Calculated properties

crystal & space group & system & functional & remark & result & lab value \\
\hline
MgZn3Si2O8 & Imm2 & neutral O vacancy (next to 1 Si and 3 Zn), 28-atom cell & DD-r2SCANH & - & calculated width of the largest electronic gap close to E$_F$ 3.460 eV; calculated energy separation between the highest filled and lowest empty states 3.460 eV & - \\
CsLiMnTe2 & I-4m2 & Cu substituting for Mn, 1 in 5 & HSE06 & not the ground state & calculated width of the largest electronic gap close to E$_F$ 2.128 eV; calculated energy separation between the highest filled and lowest empty states 0.000 eV; total spin magnetic moment of the cell 19 Bohr magnetons; maximum atom-resolved spin moment 4.457 Bohr magnetons & - \\
K$_2$TeBr$_6$ & P2$_1$/c & - & sX-LDA & - & calculated width of the largest electronic gap close to E$_F$ 2.778 eV; calculated energy separation between the highest filled and lowest empty states 2.778 eV & optical gap = 2.17 eV (optical) \\
delafossite GaCuO$_2$ & - & - & LDA & - & calculated width of the largest electronic gap close to E$_F$ 1.002 eV; calculated energy separation between the highest filled and lowest empty states 1.002 eV & band gap = 2.55 eV (powder, optical absorption) \\